DFT results

Within HSE06, a sheet of GaSe (2L, θ = 180°, Se-over-hollow registry) is found to have an EA of 3.6 eV.
CoCuAs2P2 [P-1] (2 + 2 superlattice) was studied in PBE, where its theoretical density equals 5.742 g/cm3, its nearest-neighbor distance averaged over all atoms equals 2.289 Å, its unit-cell edge length a equals 3.289 Å, its unit-cell edge length b equals 5.342 Å, its length of lattice vector c equals 5.814 Å and its average distance from As to its 4 nearest neighbors equals 2.401 Å.
rock-salt HfN was studied in LDA, where its atomic volume equals 11 A^3/atom. Experimentally, it has a volume of 11.53 Å³/atom (diffraction).
A sheet of GeBi2Te4 (two layers, parallel, Te over Bi) was studied in rev-vdW-DF2, where its unit-cell edge length a equals 4.337 Å, its nearest-neighbor distance averaged over all atoms equals 3.040 Å, its distance between the outermost atomic planes equals 25.22 Å and its distance between the centres of the two layers equals 14.15 Å.
ZrSnSe2S2 [Cm] (1:1 superlattice) was studied in r2SCAN+D3(BJ), where its calculated band gap equals 0.0 eV.
A sheet of BiSbSe3 (2L, parallel, top-layer Se over bottom-layer Sb) was studied in rev-vdW-DF2 (remark: doubtful), where its EA equals 5.2 eV.
CoPdSbAs [Pmm2] was studied in WC, where its mean density of states in a window of roughly ±0.4 eV centred on E_F equals 0.626 states/eV per atom.
Within PBE+D3(BJ), a sheet of InGaSeTe (bilayer, parallel stacking, Se above a hollow site) (remark: doubtful) is found to have an ionization potential (IP) of 4.8 eV.
A sheet of WSTe (two layers, parallel, S over Te) was studied in optB86b-vdW (remark: doubtful), where its ionization potential (IP) equals 3.3 eV.
bulk Janus 3R-MoSSe was studied in LDA, where its atomic volume equals 18 A^3/atom.
Within PBE, Sc4AlGaN6 [Pmmm] (1:1 superlattice) (remark: doubtful) is found to have an electron effective mass of 0.35 m_0.
Within r2SCAN, TiMoSeS [P3m1] is found to have a mean density of states in a window of roughly ±0.4 eV centred on E_F of 0.717 states/eV per atom.
Within MACE-MPA-0 (machine-learned potential), MgFeS2O8 [C2/m] (1:1 superlattice) is found to have a θ_D from the mean sound velocity of 498.2 K.
WTeSe [P6_3mc] was studied in PBE, where its calculated band gap equals 0.8 eV.
CuNiMnIn [P4/mmm] (2:2 superlattice) was studied in LDA (remark: doubtful: it includes the strain energy of another functional's geometry), where its enthalpy of formation equals 0.1 eV/atom.
Zr3Nb3Hg2 [R32] (1:1 superlattice) was studied in r2SCAN, where its calculated band gap equals 0.0 eV.
Within PBE, Cd3ZnS2TeSe [Pm] (1:1 superlattice) is found to have an atomic volume of 28 A^3/atom.
A sheet of Si3H was studied in LDA, where its calculated band gap equals 0.8 eV.
A sheet of MoSTe was studied in PBE+D3(BJ), where its enthalpy of formation equals -0.5 eV/atom.
Within PBEsol, TaCo3 [I4/mmm] is found to have a theoretical density of 12.64 g/cm3, a nearest-neighbor distance averaged over all atoms of 2.545 Å, a unit-cell edge length a of 3.600 Å, a length of lattice vector c of 7.254 Å and an average distance from Ta to its 12 nearest neighbors of 2.552 Å. Experiment gives TaCo3 (α, Cu3Au type, Pm-3m) a density of 12.25 g/cm³ (X-ray density, metastable phase, X-ray diffraction).
Within PW91, PdAuSn4Bi4 [P2221] (2 + 2 superlattice) is found to have a mean density of states in a window of roughly ±0.4 eV centred on E_F of 0.475 states/eV per atom.
Within PBEsol+D3(BJ), MgSn2I3Br3 [P31m] (1:1 superlattice) (remark: doubtful: it includes the strain energy of another functional's geometry) is found to have an enthalpy of formation of -1.2 eV/atom.
A sheet of InGaS2 (parallel bilayer, S-on-S stacking) was studied in rev-vdW-DF2 (remark: doubtful), where its EA equals 5.1 eV.
Within rev-vdW-DF2, a sheet of GaSb (2L, parallel, top-layer Sb over bottom-layer Ga) is found to have a vacuum work function of 4.5 eV.